Computed values

ordered GaP0.5Sb0.5 (0 1 0) [Cm], 4.1 Å film / GW (G0W0@PBE) / calculated band gap 2.65 eV
Cd4GeSe6 [Cc], Ga_Cd defect (site 2 of 4), 1 in 16 / DFT-r2SCAN / calculated widest gap near the Fermi level 0.983 eV / calculated gap between filled and empty levels 0.000 eV [measured: undoped Cd4GeSe6 (Cc): band gap = 1.77 eV (single crystal, direct, photocurrent quantum yield spectra)]
US2Cl2 [R-3m] / HSE06+D3(BJ) / mean electron mass 3.28 electron masses
Ru2Ni3Cu2 intermetallic [R-3m], (11-20) surface, 3.9 Å film / DFT-r2SCAN / mean distance to the nearest neighbour 2.379 Å / distance between the film's outermost nuclei 2.451 Å / shortest distance between two atoms 2.227 Å
Sr6IrRh intermetallic [Amm2], V_Sr^0 defect (site 1 of 4), 24-atom cell, from the pure elements / DFT-HSE06 (remark: doubtful: it includes the strain energy of another functional's geometry) / defect formation energy 1.78 eV
MgRh2Al [P4/mmm], neutral Rh-on-Mg antisite, 32-atom cell, from the pure elements / DFT-r2SCAN / defect formation energy 1.81 eV
Pd6Cu5Ge (palladium copper germanide) [Cmmm], (0 1 0) surface, 18.9 Å film / r²SCAN+D3(BJ)-ATM / work function 4.84 eV
CsMnTe2 (cesium manganese telluride) [P-1], V_Te^0 defect (8-fold site), 32-atom cell / DFT-HSE06 (remark: doubtful: the moment doesn't fit the electron count, so bands are partly filled on this k-mesh) / calculated widest gap near the Fermi level 0.564 eV / calculated gap between filled and empty levels 0.000 eV / net spin moment of the cell 1 μB / largest spin moment on one atom 4.379 μB
CuZrGeAs (1 0 0) [P4/nmm], 5.5 Å film / DFT-PBEsol / work function 4.58 eV
YSc4AlN6 [P3m1], Sn substituting for Sc (site 3 of 4), 8.33% Sn / SCAN+rVV10 / calculated widest gap near the Fermi level 0.641 eV / calculated gap between filled and empty levels 0.000 eV
Rb3PtH5 (rubidium platinum hydride) [P4/mbm] / r²SCANh / calculated widest gap near the Fermi level 3.678 eV / calculated gap between filled and empty levels 3.678 eV
ordered PbSe0.375Te0.625 [Pmm2], V_Se^0 defect (site 3 of 3), 32-atom cell / DFT-HSE06 / calculated widest gap near the Fermi level 0.506 eV
B5PAs2Sb2 (0 1 0) [Imm2], 6.9 Å film / DFT-HSE06 / calculated smallest direct gap 1.253 eV
Bi4Ge3O12 [I-43d], Ru substituting for Bi, 1 in 8 / SevenNet-l3i5 (machine-learned potential) / substitution energy 3.45 eV
Au2SnBi intermetallic [Pmmn] / DFT-r2SCAN / lattice constant a 4.402 Å / lattice constant b 5.596 Å / lattice constant c 7.898 Å / density 12.32 g/cm³ / mean distance to the nearest neighbour 2.862 Å / shortest distance between two atoms 2.793 Å
CaSnO3 [R-3] / DFT-HSE06 / calculated widest gap near the Fermi level 4.804 eV / calculated gap between filled and empty levels 4.804 eV [measured: band gap = 4.4 eV (powder, optical absorption)]
CuZrF6 (copper zirconium fluoride) [C2/m] / PBEsol+U / net moment 0.12 μB per atom
TiRhCu2 [I4/mmm], (100) surface, 5.3 Å film / rMS-RPBEl / work function 4.32 eV
CdCu2GeSSe3 (0 1 0) [Cm], 16.0 Å film / HSEsol / calculated band gap 1.46 eV
BaMg2AuSi (barium magnesium gold silicide) [I4mm], (1 0 0) surface, 9.1 Å film / HSEsol / work function 3.15 eV
SrGe2P2 [R-3m], Si_P defect, 1 in 14 / r²SCAN+rVV10 / lattice constant a 3.861 Å / lattice constant c 25.34 Å / mean distance from the doped site to its 3 nearest neighbours 2.483 Å / change in volume per atom -0.071 %
Sr3CaCd4P6 (strontium calcium cadmium phosphide) [Cm] / DFT-PBEsol / energy of formation -0.73 eV per atom
WCrCN (11-20) [P3m1], 7.0 Å film / DFT-PBEsol / surface energy 3.30 J/m²
Hf4AlGe7 (hafnium aluminum germanide) [C2], Si_Al defect, 1 in 4 / r²SCAN+SOC / density of states within about 0.4 eV of the Fermi level 0.202 states/eV per atom